Relaxed structures from a DFT study of interstitial Pd in Y3Al5O12 (Ia-3d)

They can include metastable forms and reference structures, such as a clean host or a free molecule. Learned potentials proposed many of the starting structures, and made any amorphous part.

A periodic cell (Al40O96PdY24, charge +2), relaxed in r2SCAN:
161
Lattice="0 0 -12.0104 0 12.0104 0 12.0104 0 0" pbc="T T T"
Al 0.034 0.036 -11.982
Y 9.027 4.466 -12.006
Al 6.006 6.001 -11.992
Y 2.996 7.504 -12.007
Al 9.003 7.462 -12
Y 9.074 10.405 -11.958
Al 5.884 11.894 -12.006
O 7.676 0.11 -11.714
O 5.444 1.749 -11.733
O 11.388 10.268 -11.652
O 6.601 4.23 -11.644
O 0.589 7.815 -11.641
O 4.222 5.627 -11.383
O 10.223 6.35 -11.392
O 1.793 11.654 -11.414
Pd 8.852 1.47 -11.014
O 2.457 3.371 -10.791
O 8.412 8.606 -10.779
O 3.611 9.389 -10.808
Al 6.051 2.953 -10.579
O 9.918 2.98 -10.555
Y 0.106 3.089 -10.479
Al 0.001 9.035 -10.512
Y 6 8.966 -10.525
O 11.631 0.607 -10.233
O 0.393 5.417 -10.224
O 6.382 6.624 -10.21
O 5.645 11.403 -10.203
O 3.386 1.212 -9.635
O 7.438 2.283 -9.629
O 2.634 7.228 -9.615
O 9.373 10.797 -9.596
O 8.626 4.832 -9.527
O 4.893 3.518 -9.379
O 10.799 8.425 -9.378
O 1.217 9.636 -9.386
Y 1.508 0.005 -9.005
Al 4.5 0.004 -9.007
Al 10.517 0.012 -9
Al 3.051 2.987 -9.005
Al 1.517 6.009 -8.997
Y 4.507 6.013 -9.012
Al 7.501 6.046 -8.971
Y 10.526 6.037 -9.001
Al 3.001 9.013 -9.019
Al 9.017 8.989 -8.986
Al 9.154 3.159 -8.873
Y 7.501 11.888 -8.899
O 4.781 8.387 -8.657
O 1.256 2.394 -8.621
O 7.222 9.598 -8.639
O 10.878 3.729 -8.467
O 2.667 4.779 -8.426
O 8.647 7.245 -8.366
O 3.371 10.803 -8.405
O 9.415 1.243 -8.335
O 5.653 0.639 -7.81
O 6.363 5.399 -7.784
O 0.38 6.606 -7.779
O 11.641 11.417 -7.785
Al 0.084 3.014 -7.454
Y 6.013 3.027 -7.492
Y 0.015 9.008 -7.506
Al 5.99 8.985 -7.525
O 3.636 2.632 -7.222
O 8.371 3.39 -7.214
O 2.39 8.645 -7.231
O 9.624 9.388 -7.21
O 1.792 0.375 -6.62
O 10.219 5.646 -6.562
O 4.212 6.376 -6.608
O 7.796 11.632 -6.613
O 11.433 1.792 -6.356
O 6.602 7.785 -6.387
O 5.377 10.219 -6.433
O 0.666 4.226 -6.32
Y 9.046 1.505 -6.086
Al 0.025 0.011 -6.015
Al 3.003 1.507 -6.014
Y 3.006 4.511 -5.998
Al 8.997 4.518 -5.982
Al 0.005 6.009 -5.989
Al 5.998 5.999 -6.009
Al 2.99 7.509 -6.015
Y 9.012 7.511 -5.994
Y 2.992 10.508 -6.026
Al 9.019 10.503 -6.001
Al 5.967 11.999 -6.046
O 5.402 4.184 -5.66
O 6.649 1.748 -5.618
O 11.404 7.798 -5.635
O 0.59 10.236 -5.633
O 4.215 0.372 -5.418
O 7.782 5.646 -5.395
O 1.788 6.385 -5.383
O 10.197 11.672 -5.371
O 2.402 2.621 -4.787
O 9.562 3.317 -4.801
O 3.594 8.648 -4.804
O 8.391 9.416 -4.766
Y 0.011 3.009 -4.483
Al 5.999 2.974 -4.519
Al -0.001 9.008 -4.508
Y 5.947 8.954 -4.539
O 6.283 11.313 -4.314
O 0.382 0.599 -4.217
O 11.635 5.391 -4.205
O 5.617 6.596 -4.231
O 3.373 4.777 -3.611
O 9.376 7.232 -3.615
O 2.624 10.811 -3.599
O 4.79 2.365 -3.375
O 7.199 3.641 -3.425
O 1.21 8.411 -3.376
O 10.791 9.615 -3.368
O 8.608 1.131 -3.282
Al 7.477 11.764 -3.208
Y 10.565 11.961 -3.074
Al 1.499 0.013 -2.982
Al 2.985 2.999 -3.011
Al 9.002 3.106 -3.03
Y 1.498 5.999 -3
Al 4.485 6.011 -3.014
Y 7.496 6.025 -3.008
Al 10.518 6.032 -3.001
Al 2.986 9.006 -3.013
Al 9.004 8.97 -2.993
Y 4.472 12.008 -3.028
O 7.194 8.385 -2.656
O 4.768 9.605 -2.655
O 10.764 2.42 -2.642
O 1.211 3.588 -2.627
O 2.636 1.216 -2.384
O 9.378 4.823 -2.414
O 3.362 7.226 -2.409
O 8.635 10.753 -2.368
O 6.543 0.529 -1.87
O 5.618 5.41 -1.794
O 11.648 6.638 -1.79
O 0.319 11.464 -1.766
Al 11.983 3.004 -1.496
Y 5.921 3.144 -1.545
Al 5.953 8.943 -1.526
Y 0.013 8.986 -1.506
Al 8.292 1.004 -1.294
O 8.261 2.747 -1.304
O 3.596 3.388 -1.226
O 9.609 8.6 -1.207
O 2.372 9.38 -1.225
O 4.191 11.636 -0.652
O 9.96 0.507 -0.619
O 1.793 5.648 -0.603
O 7.787 6.351 -0.604
O 0.59 1.8 -0.353
O 11.428 4.249 -0.395
O 5.368 7.743 -0.374
O 6.497 10.144 -0.383
Y 3.002 1.517 -0.013
Al 3.007 4.519 0
Al -0.001 6.015 -0.004
Al 2.982 10.502 -0.012

A periodic cell (Al20O48PdY12, charge +2), relaxed in r2SCAN with forces of up to 0.23 eV/Å left:
81
Lattice="6.0052 6.0052 -6.0052 6.0052 6.0052 6.0052 6.0052 -6.0052 -6.0052" pbc="T T T"
O 11.677 0.588 -10.188
Al 10.558 -0.036 -8.965
Al 9.082 2.973 -8.946
O 13.243 2.422 -8.648
O 9.461 1.184 -8.337
Al 12.057 3.034 -7.49
O 8.43 3.363 -7.186
O 7.68 -0.334 -6.669
O 11.467 1.839 -6.357
O 12.684 4.219 -6.35
O 6.683 -4.183 -6.32
Al 8.848 -1.512 -6.304
Al 12.061 0.123 -6.098
Y 8.962 1.537 -5.975
Al 9.046 4.49 -5.983
Al 12.054 5.949 -6.032
O 10.17 -0.312 -5.93
Y 15.056 4.488 -5.93
Al 6.06 5.977 -5.93
O 6.622 1.765 -5.592
O 7.819 5.609 -5.391
O 13.815 6.383 -5.354
O 8.616 -2.46 -4.758
O 9.639 3.367 -4.757
O 14.386 2.617 -4.749
Y 5.949 -3.032 -4.466
Al 6.01 2.976 -4.469
Y 12.015 3.038 -4.473
O 6.412 -0.661 -4.215
O 12.265 0.569 -4.2
O 11.655 5.4 -4.197
O 8.685 1.194 -3.597
O 15.41 4.762 -3.559
O 9.309 7.161 -3.624
O 7.241 3.565 -3.356
O 4.806 2.356 -3.35
O 13.384 8.279 -3.269
Al 7.569 -0.074 -3.016
Y 4.516 -0.016 -2.978
Al 9 3.032 -2.982
Y 7.524 5.934 -3.024
Al 10.506 5.997 -2.985
Y 13.534 5.977 -2.974
Al 9.007 8.889 -2.858
Y 10.526 0.295 -2.655
O 4.816 -2.387 -2.592
O 10.799 2.478 -2.554
O 13.252 3.608 -2.584
O 8.792 -1.23 -2.361
O 2.609 1.158 -2.421
O 9.38 4.779 -2.368
O 6.436 0.539 -1.803
O 5.753 5.337 -1.8
O 11.603 6.62 -1.765
Y 6.017 2.967 -1.509
Al 12.05 3.036 -1.444
Y 12.094 8.98 -1.415
O 3.59 3.269 -1.261
O 8.393 2.629 -1.149
O 9.604 8.615 -1.129
O 4.244 -0.396 -0.601
O 10.274 0.404 -0.474
O 7.819 6.342 -0.547
O 11.389 4.21 -0.32
Y 3.045 1.451 0.013
Y 9.071 4.501 0.027
Al 11.974 6.007 0.021
Al 9.019 1.509 0.078
Al 9.014 7.486 0.071
O 5.456 1.686 0.314
O 11.428 10.208 0.412
O 6.519 4.155 0.564
O 10.234 6.364 0.664
O 9.658 2.634 1.263
Pd 4.553 4.355 1.387
Al 6.232 2.633 1.534
O 8.639 4.739 2.403
O 4.907 3.039 2.729
Al 7.486 5.945 2.976
Al 9.009 8.935 2.995
O 6.37 5.373 4.248

A periodic cell (Al40O96PdY24), relaxed in r2SCAN:
161
Lattice="0 0 -12.0104 0 12.0104 0 12.0104 0 0" pbc="T T T"
Al 5.998 5.993 -12.003
O 5.358 1.786 -11.648
O 6.601 4.204 -11.635
O 0.603 7.798 -11.65
O 11.417 10.227 -11.627
O 7.709 0.418 -11.523
O 4.212 5.638 -11.397
O 10.21 6.354 -11.44
O 1.79 11.636 -11.413
O 8.35 8.597 -10.906
O 9.619 2.595 -10.771
O 2.414 3.372 -10.792
O 3.574 9.375 -10.789
Al 5.983 2.985 -10.514
Y 0.079 3.054 -10.539
Y 5.896 9.038 -10.538
Al 11.979 8.986 -10.49
O 11.795 0.787 -10.302
O 0.371 5.406 -10.226
O 6.381 6.59 -10.213
O 5.649 11.395 -10.213
O 9.46 11.421 -10.058
O 3.39 1.209 -9.599
O 8.637 4.76 -9.641
O 2.609 7.215 -9.612
O 7.202 2.394 -9.383
O 4.787 3.605 -9.376
O 10.803 8.179 -9.41
O 1.177 9.594 -9.334
Al 8.748 8.608 -9.192
Al 10.574 0.46 -9.121
Y 1.52 0.001 -9.01
Y 7.555 0.022 -9.027
Al 3.021 2.994 -8.994
Al 8.974 3.043 -8.995
Al 7.461 5.895 -9.006
Y 10.526 5.921 -8.974
Al 1.512 5.979 -9.009
Y 4.49 6.002 -9.005
Al 2.981 8.996 -8.999
Al 4.52 12 -8.993
O 7.167 9.467 -8.705
O 1.249 2.428 -8.615
O 10.824 3.602 -8.643
O 4.746 8.374 -8.639
O 2.65 4.784 -8.397
O 8.598 7.076 -8.35
Pd 9.934 10.327 -8.425
O 3.377 10.778 -8.402
O 9.332 1.372 -8.31
O 5.657 0.589 -7.784
O 6.336 5.361 -7.782
O 0.397 6.537 -7.759
O 11.663 11.792 -7.841
Al 0.03 3.018 -7.49
Y 5.995 2.984 -7.497
Y 0.099 8.793 -7.457
Al 5.969 8.957 -7.505
O 3.634 2.627 -7.207
O 8.364 3.441 -7.215
O 2.415 8.602 -7.202
O 9.919 9.257 -6.748
O 1.815 0.372 -6.586
O 10.239 5.621 -6.571
O 4.232 6.367 -6.599
O 7.794 11.61 -6.559
O 0.643 4.218 -6.353
O 6.618 7.774 -6.368
O 5.399 10.198 -6.386
O 11.404 1.86 -6.323
Al 0.006 0.057 -6.016
Al 3.027 1.497 -5.991
Y 9.001 1.522 -5.996
Y 3.026 4.491 -5.984
Al 8.999 4.507 -5.98
Al 0.033 5.954 -5.951
Al 6.007 5.994 -5.989
Al 3.026 7.486 -5.973
Y 2.998 10.51 -6.005
Al 6.018 11.99 -6
Y 9.041 7.473 -5.875
Al 9.029 10.524 -5.878
O 0.583 10.22 -5.703
O 6.617 1.782 -5.629
O 5.404 4.211 -5.62
O 11.52 7.684 -5.531
O 4.236 0.354 -5.398
O 7.784 5.627 -5.367
O 1.829 6.344 -5.362
O 10.231 11.707 -5.354
O 2.417 2.627 -4.781
O 9.593 3.375 -4.773
O 3.612 8.64 -4.781
O 8.335 9.382 -4.718
Y 0.013 3.006 -4.492
Al 6.013 2.996 -4.496
Al 0.008 9.026 -4.508
Y 6.007 9.003 -4.494
O 0.386 0.61 -4.215
O 11.648 5.348 -4.184
O 5.632 6.608 -4.204
O 6.369 11.393 -4.212
O 8.628 1.224 -3.59
O 3.382 4.786 -3.598
O 9.38 7.211 -3.588
O 2.631 10.794 -3.617
O 4.791 2.397 -3.374
O 7.216 3.61 -3.358
O 1.224 8.433 -3.365
O 10.786 9.625 -3.393
Al 1.511 0.004 -3.004
Y 4.504 -0.001 -3.016
Al 7.494 0.009 -3.002
Y 10.515 0.028 -3.005
Al 3.011 3.002 -3
Al 9.006 3.004 -2.995
Y 1.508 6.001 -2.999
Al 4.502 6.003 -2.991
Y 7.494 5.987 -2.984
Al 10.518 5.992 -2.989
Al 3.001 9.01 -3
Al 8.998 9.016 -2.987
O 10.8 2.41 -2.64
O 1.235 3.619 -2.634
O 7.219 8.381 -2.601
O 4.784 9.606 -2.633
O 2.647 1.212 -2.4
O 9.377 4.79 -2.387
O 3.367 7.217 -2.39
O 8.633 10.809 -2.396
O 6.339 0.617 -1.814
O 5.625 5.394 -1.775
O 11.65 6.619 -1.792
O 0.378 11.404 -1.793
Al 0.009 3.019 -1.518
Y 6 2.99 -1.501
Y 0.004 9.027 -1.501
Al 5.991 8.996 -1.501
O 8.413 2.641 -1.213
O 3.613 3.372 -1.217
O 9.633 8.644 -1.24
O 2.4 9.372 -1.215
O 10.241 0.393 -0.64
O 1.786 5.628 -0.598
O 7.783 6.343 -0.623
O 4.21 11.63 -0.606
O 0.653 1.81 -0.426
O 11.409 4.224 -0.38
O 5.383 7.784 -0.364
O 6.582 10.222 -0.381
Al 9.018 7.473 -0.087
Y 8.988 10.55 -0.066
Al 0.018 0.025 -0.023
Al 5.983 0.005 -0.022
Y 3.004 1.495 -0.009
Al 9.006 1.493 -0.002
Al 3.012 4.5 -0.004
Y 9.01 4.477 -0.001
Al 12.003 6.018 -0.008
Y 2.979 7.498 -0.002
Al 2.991 10.507 -0.008

A periodic cell (Al40O96PdY24), relaxed in r2SCAN:
161
Lattice="0 0 -12.0104 0 12.0104 0 12.0104 0 0" pbc="T T T"
Al 11.996 0.02 -11.987
Y 3.001 1.508 -12.007
Al 9.005 1.477 -12.009
Al 5.771 5.976 -11.95
Y 2.958 7.545 -11.972
Y 8.974 10.431 -11.989
Al 3.008 10.539 -11.994
Y 8.985 4.476 -11.911
Al 0.091 5.903 -11.925
O 0.58 7.802 -11.687
O 5.405 1.816 -11.646
O 6.572 4.277 -11.632
Pd 7.848 7.325 -11.639
O 11.431 10.256 -11.617
O 7.785 0.353 -11.406
O 4.093 5.627 -11.374
O 10.402 6.277 -11.353
O 1.787 11.659 -11.394
O 9.608 2.596 -10.77
O 2.373 3.361 -10.794
O 3.56 9.409 -10.763
O 8.183 9 -10.56
Al 5.985 3.028 -10.503
Y 12.001 2.972 -10.499
Al 11.99 9.009 -10.513
Y 5.932 9.133 -10.44
O 11.651 0.635 -10.202
O 0.449 5.35 -10.192
O 5.619 11.447 -10.216
O 6.224 6.588 -10.143
O 3.375 1.231 -9.606
O 8.623 4.8 -9.598
O 2.612 7.239 -9.59
O 9.407 10.858 -9.523
O 7.208 2.415 -9.388
O 4.774 3.624 -9.369
O 10.761 8.419 -9.385
O 1.198 9.61 -9.373
Y 1.509 0.01 -8.998
Al 4.5 0.024 -8.983
Y 7.514 0.002 -9.002
Al 10.527 0.052 -8.97
Al 2.998 3.009 -8.999
Al 9 3.007 -8.994
Al 1.511 6.006 -8.971
Al 7.479 6.024 -9.004
Y 10.496 6.055 -9.034
Al 2.977 9.027 -8.978
Y 4.466 6.033 -8.92
Al 8.966 9.093 -8.932
O 1.219 2.405 -8.635
O 10.789 3.627 -8.639
O 4.752 8.431 -8.581
O 7.161 9.722 -8.475
O 9.375 1.249 -8.371
O 2.632 4.792 -8.366
O 8.603 7.25 -8.392
O 3.368 10.813 -8.386
O 5.634 0.614 -7.773
O 6.367 5.404 -7.771
O 0.355 6.628 -7.805
O 11.663 11.423 -7.781
Al 0.001 3.02 -7.515
Y 6.002 3.01 -7.5
Y 11.999 9.033 -7.516
Al 5.956 9.03 -7.436
O 3.608 2.643 -7.212
O 8.374 3.383 -7.24
O 2.385 8.649 -7.201
O 9.627 9.392 -7.193
O 1.802 0.382 -6.607
O 10.226 5.653 -6.61
O 4.215 6.385 -6.597
O 7.783 11.66 -6.576
O 11.434 1.79 -6.391
O 0.614 4.229 -6.39
O 6.59 7.796 -6.341
O 5.358 10.239 -6.304
Al 0.015 0.011 -6.007
Al 5.998 0.012 -5.983
Al 3.005 1.515 -5.996
Y 9.011 1.5 -6.033
Y 3.002 4.511 -5.992
Al 9.02 4.496 -6.04
Al 0.02 6.019 -6.036
Al 5.997 6.009 -6
Al 3.006 7.522 -5.993
Y 8.996 7.521 -6.025
Y 3.005 10.527 -5.985
Al 9.005 10.532 -5.997
O 11.426 7.797 -5.652
O 6.599 1.796 -5.635
O 5.384 4.223 -5.622
O 0.632 10.23 -5.648
O 4.211 0.394 -5.369
O 7.797 5.622 -5.435
O 1.801 6.382 -5.408
O 10.232 11.661 -5.415
O 9.642 3.317 -4.879
O 2.398 2.652 -4.783
O 3.604 8.639 -4.77
O 8.396 9.395 -4.797
Y 0 2.993 -4.519
Al 5.982 2.992 -4.505
Al 0.03 9.007 -4.53
Y 6.019 9.013 -4.461
O 11.726 5.414 -4.26
O 0.384 0.61 -4.23
O 5.626 6.602 -4.212
O 6.364 11.416 -4.196
O 9.401 7.238 -3.678
O 8.633 1.208 -3.615
O 3.364 4.813 -3.58
O 2.633 10.793 -3.584
O 10.839 9.682 -3.451
O 4.777 2.414 -3.353
O 7.209 3.577 -3.384
O 1.214 8.379 -3.36
Al 10.491 5.946 -3.173
Y 7.533 5.921 -3.12
Al 9.035 9.054 -3.056
Al 1.511 0.025 -3.014
Y 4.508 0 -2.984
Al 7.501 0.006 -2.994
Y 10.508 0.005 -3.011
Al 2.994 3.011 -2.995
Al 9.023 2.956 -3.048
Y 1.512 6.003 -3.008
Al 4.51 6.026 -2.977
Al 3.032 9.003 -2.993
O 10.815 2.329 -2.654
O 9.478 4.653 -2.696
O 1.201 3.615 -2.63
O 7.254 8.403 -2.617
O 4.805 9.586 -2.611
O 2.636 1.23 -2.396
O 3.356 7.22 -2.378
O 8.634 10.803 -2.413
O 6.376 0.636 -1.785
O 5.661 5.452 -1.751
O 0.386 11.442 -1.786
O 11.374 6.614 -1.748
Y 6.023 3.008 -1.502
Al 12.001 2.967 -1.512
Al 6.025 8.963 -1.46
Y 0.102 9.195 -1.538
O 9.85 8.8 -1.339
O 8.414 2.65 -1.2
O 3.595 3.391 -1.214
O 8.454 6.177 -1.17
O 2.422 9.406 -1.208
Al 9.875 7.17 -0.772
O 1.751 5.641 -0.653
O 10.222 0.355 -0.597
O 4.211 11.669 -0.601
O 0.612 1.776 -0.368
O 11.428 4.175 -0.365
O 6.546 10.249 -0.381
O 5.264 7.798 -0.336
Al 6.008 0.017 -0.004
Al 2.935 4.487 -0.009

A periodic cell (Al20O48PdY12), relaxed in r2SCAN with forces of up to 0.21 eV/Å left:
81
Lattice="6.0052 6.0052 -6.0052 6.0052 6.0052 6.0052 6.0052 -6.0052 -6.0052" pbc="T T T"
Al 11.989 -0.013 -11.99
O 11.661 0.644 -10.216
Al 9.233 -2.711 -9.088
Al 10.542 0.106 -8.983
Al 9.047 2.954 -9.02
O 13.231 2.393 -8.635
O 9.384 1.257 -8.342
Al 12.045 2.988 -7.476
O 8.371 3.418 -7.265
O 7.768 -0.342 -6.609
O 6.576 -4.213 -6.397
O 12.66 4.254 -6.398
O 11.442 1.822 -6.261
Y 15.003 4.561 -6.113
Al 8.972 -1.495 -6.032
Y 8.984 1.511 -5.995
Al 8.956 4.536 -6.04
O 6.605 1.791 -5.619
O 10.188 -0.363 -5.45
O 7.755 5.634 -5.365
O 13.784 6.412 -5.424
O 14.633 2.816 -4.885
O 8.381 -2.634 -4.822
O 9.499 3.398 -4.791
Y 6.008 -3.002 -4.518
Al 6.008 3.001 -4.491
Y 11.749 3.342 -4.531
O 6.363 -0.624 -4.225
O 11.627 5.554 -4.217
O 8.609 1.222 -3.623
O 15.409 4.961 -3.629
O 9.346 7.227 -3.618
O 13.199 8.42 -3.372
Pd 13.541 1.759 -3.33
O 4.795 2.395 -3.34
O 7.201 3.612 -3.349
Al 8.998 -2.998 -3.041
Y 4.467 -0.061 -2.972
Al 7.489 0 -3.029
Y 10.507 0.02 -3.01
Al 8.961 3.002 -2.995
Y 7.503 6.009 -2.999
Al 10.484 6.055 -2.978
Y 13.49 6.089 -3.002
O 10.735 2.42 -2.664
O 13.066 3.876 -2.661
O 4.814 -2.433 -2.605
O 8.634 -1.208 -2.436
O 9.374 4.806 -2.411
O 2.617 0.515 -1.939
O 6.363 0.614 -1.811
O 5.636 5.444 -1.78
O 11.613 6.623 -1.761
Y 6.038 2.974 -1.498
Al 11.972 3.018 -1.529
Y 11.919 8.959 -1.48
O 3.559 3.385 -1.271
O 9.609 8.634 -1.273
O 8.405 2.633 -1.221
O 10.224 0.389 -0.623
O 7.794 6.398 -0.564
O 4.311 -0.465 -0.478
O 11.371 4.216 -0.361
Al 6.02 0.05 -0.021
Y 3.009 1.469 0.022
Al 9.016 1.507 -0.014
Y 9.014 4.504 0.001
Al 6.006 5.964 0.021
Al 11.995 5.996 0.011
Al 9.036 7.531 -0.013
O 5.37 1.804 0.33
O 6.628 4.144 0.286
O 11.351 10.21 0.434
O 10.225 6.389 0.619
O 9.651 2.569 1.216
Al 5.988 3.001 1.474
O 6.353 6.102 1.842
O 8.71 4.628 2.288
O 4.76 3.582 2.586
Al 7.478 5.503 3.141
O 6.224 5.207 4.308

A periodic cell (Al20O48PdY12, charge +1, atomic moments summing to 1 μB), relaxed in r2SCAN with forces of up to 0.32 eV/Å left:
81
Lattice="6.0052 6.0052 -6.0052 6.0052 6.0052 6.0052 6.0052 -6.0052 -6.0052" pbc="T T T"
O 11.591 0.579 -10.224
Al 9.025 -2.976 -9.009
Al 10.528 -0.133 -9.021
O 13.188 2.401 -8.658
O 9.37 1.038 -8.376
Al 11.943 2.974 -7.537
O 7.781 -0.416 -6.598
O 8.065 3.283 -6.614
O 6.611 -4.219 -6.363
O 11.315 1.771 -6.429
O 12.577 4.185 -6.416
Al 9.013 -1.528 -6.004
Al 11.974 -0.007 -6.033
Y 15.002 4.454 -6.022
Al 11.991 5.979 -6.022
Y 8.967 1.431 -5.88
Al 8.991 4.515 -5.717
O 6.54 1.658 -5.547
O 13.798 6.327 -5.454
O 10.22 -0.416 -5.385
O 7.774 5.709 -5.301
O 8.424 -2.66 -4.789
O 14.394 2.571 -4.779
O 9.699 3.325 -4.666
Y 6.061 -3.01 -4.546
Al 6.042 2.998 -4.527
Y 11.955 3.016 -4.531
O 12.234 0.737 -4.295
O 6.356 -0.691 -4.201
O 11.643 5.386 -4.215
O 15.371 4.734 -3.664
O 8.625 1.163 -3.582
O 9.386 7.218 -3.59
O 4.801 2.429 -3.395
O 7.248 3.601 -3.401
O 13.289 8.287 -3.417
Al 15.154 8.511 -3.288
Y 4.505 0.152 -3.169
Al 7.485 -0.059 -2.991
Y 10.503 -0.056 -3.005
Al 9.012 2.966 -2.966
Y 13.48 5.874 -2.986
Y 7.493 6.031 -2.988
Al 10.505 5.994 -3.009
Al 9.004 8.986 -3.007
O 4.66 -2.534 -2.705
O 10.777 2.349 -2.574
O 13.204 3.581 -2.649
O 8.634 -1.258 -2.402
O 9.368 4.789 -2.399
O 2.666 1.334 -2.345
Pd 2.402 -1.625 -2.208
O 6.327 0.575 -1.812
O 5.648 5.34 -1.793
O 11.66 6.574 -1.807
Y 6.01 2.993 -1.508
Al 11.999 2.982 -1.499
Y 11.925 8.829 -1.46
O 8.353 2.607 -1.25
O 3.633 3.403 -1.228
O 9.584 8.607 -1.225
O 10.232 0.294 -0.656
O 7.753 6.375 -0.634
O 4.188 -0.431 -0.49
O 11.402 4.202 -0.382
Al 8.991 1.422 -0.131
Y 9.006 4.514 -0.089
Al 0.006 -0.003 -0.003
Y 3.029 1.496 -0.012
Al 12.01 5.947 -0.006
Al 8.979 7.475 -0.017
O 11.429 10.193 0.31
O 5.41 1.774 0.359
O 6.606 4.208 0.375
O 10.259 6.384 0.492
O 9.648 2.559 1.052
Al 6.033 2.976 1.499
O 8.597 5.297 2.007
O 4.837 3.567 2.666
Al 7.461 6.383 2.85
O 6.469 5.554 4.138

A periodic cell (Al40O96PdY24, charge +3, atomic moments summing to 0.9 μB), relaxed in r2SCAN:
161
Lattice="0 0 -12.0104 0 12.0104 0 12.0104 0 0" pbc="T T T"
Al 9.029 7.525 -12
Al 3.011 10.496 -11.996
Y 9.056 10.459 -11.997
O 5.298 2.112 -11.582
O 6.575 4.266 -11.63
O 0.614 7.798 -11.639
O 11.414 10.221 -11.631
O 7.79 0.424 -11.491
O 4.251 5.358 -11.439
O 10.233 6.384 -11.402
O 1.793 11.628 -11.403
Pd 7.217 2.377 -11.107
Al 5.001 3.781 -10.902
O 9.276 2.563 -10.837
O 2.501 3.381 -10.83
O 8.391 8.631 -10.79
O 3.645 9.374 -10.797
Y 0.114 3.025 -10.49
Al 0.009 9.006 -10.501
Y 6.012 8.988 -10.469
O 11.628 0.647 -10.252
O 5.681 11.482 -10.261
O 0.394 5.391 -10.246
O 6.322 6.578 -10.228
O 2.661 7.215 -9.652
O 3.371 1.254 -9.617
O 8.636 4.754 -9.615
O 9.372 10.801 -9.639
O 10.793 8.403 -9.385
O 1.231 9.609 -9.385
O 4.715 3.731 -9.236
O 7.31 2.265 -9.091
Al 4.513 0.033 -9.033
Al 1.499 6.029 -9.017
Al 7.501 5.98 -9.017
Y 10.505 6.014 -9.001
Al 3.007 9.029 -9.009
Al 9.016 8.997 -9.003
Y 1.514 11.999 -8.998
Al 10.529 12 -9.02
Al 2.977 3.01 -8.91
Al 9.034 2.999 -8.87
Y 7.526 11.95 -8.861
Y 4.484 6.106 -8.821
O 10.808 3.563 -8.707
O 1.226 2.419 -8.635
O 4.795 8.419 -8.615
O 7.217 9.607 -8.628
O 9.438 1.19 -8.35
O 2.599 4.82 -8.362
O 8.633 7.21 -8.429
O 3.387 10.808 -8.44
O 5.605 0.573 -7.768
O 6.394 5.418 -7.767
O 0.361 6.628 -7.811
O 11.664 11.391 -7.813
Y 5.972 3.003 -7.519
Al 12 2.999 -7.502
Y 0.004 9.01 -7.504
Al 6.011 9.018 -7.476
O 3.593 2.631 -7.186
O 8.447 3.389 -7.164
O 2.412 8.635 -7.23
O 9.605 9.383 -7.227
O 1.791 0.366 -6.626
O 10.227 5.642 -6.627
O 4.221 6.393 -6.577
O 7.786 11.628 -6.586
O 11.412 1.787 -6.371
O 0.586 4.222 -6.381
O 6.619 7.797 -6.36
O 5.395 10.224 -6.35
Al 5.986 0.002 -5.99
Al 2.987 1.493 -5.986
Y 9.01 1.495 -5.987
Y 2.988 4.512 -5.984
Al 9.032 4.525 -5.969
Al 6.027 6.009 -5.986
Al 12.005 6.012 -6.017
Al 2.991 7.521 -5.986
Y 9.012 7.518 -6.011
Y 3.007 10.508 -6.01
Al 9.016 10.503 -5.993
Al 0.009 12.008 -6.018
O 6.612 1.78 -5.659
O 5.39 4.236 -5.649
O 11.404 7.797 -5.638
O 0.615 10.224 -5.637
O 4.204 0.37 -5.371
O 7.809 5.647 -5.372
O 1.778 6.381 -5.401
O 10.234 11.636 -5.404
O 2.373 2.637 -4.785
O 9.64 3.375 -4.775
O 3.608 8.641 -4.774
O 8.403 9.383 -4.776
Al 6.005 3.005 -4.565
Y 12.009 3.005 -4.508
Al 0.003 9.01 -4.508
Y 6.008 9.012 -4.498
O 0.378 0.607 -4.226
O 11.636 5.402 -4.226
O 5.641 6.616 -4.212
O 6.366 11.419 -4.196
O 8.639 1.208 -3.596
O 3.365 4.796 -3.598
O 9.381 7.231 -3.606
O 2.642 10.788 -3.602
O 4.786 2.404 -3.421
O 7.218 3.612 -3.423
O 1.217 8.404 -3.366
O 10.796 9.614 -3.369
Al 9.02 3.01 -3.054
Y 10.529 11.964 -3.056
Al 7.501 -0.001 -2.987
Al 2.977 2.998 -3.041
Y 1.485 6.04 -3.044
Al 4.502 6.017 -3.011
Y 7.522 6.028 -3.047
Al 10.51 6.013 -3.016
Al 3.007 9.008 -3.001
Al 9.008 9.011 -3.002
Al 1.506 12.003 -3.018
Y 4.49 11.998 -3.036
O 10.781 2.382 -2.607
O 1.215 3.619 -2.606
O 7.224 8.381 -2.62
O 4.792 9.62 -2.61
O 2.635 1.215 -2.403
O 9.377 4.792 -2.4
O 3.378 7.22 -2.376
O 8.626 10.796 -2.367
O 5.655 5.415 -1.786
O 11.622 6.605 -1.782
O 0.4 11.392 -1.791
O 6.352 0.617 -1.743
Y 5.966 3.044 -1.672
Al 12.002 2.995 -1.507
Y 0.01 9.013 -1.507
Al 5.999 8.973 -1.509
O 8.398 2.643 -1.277
O 3.605 3.361 -1.253
O 9.629 8.65 -1.201
O 2.41 9.363 -1.194
O 10.296 0.297 -0.666
O 1.742 5.692 -0.643
O 7.822 6.388 -0.598
O 4.223 11.662 -0.569
O 0.629 1.8 -0.361
O 5.371 7.772 -0.358
O 6.629 10.165 -0.363
O 11.374 4.18 -0.333
Al 9.138 1.443 -0.227
Al 2.841 4.489 -0.153
Y 9.087 4.566 -0.063
Al 6.075 6.106 -0.051
Al 5.991 11.836 -0.062
Y 2.931 1.459 -0.045
Al 11.996 6.043 0.001
Y 2.991 7.531 -0.003
Al 0.034 11.978 -0.004
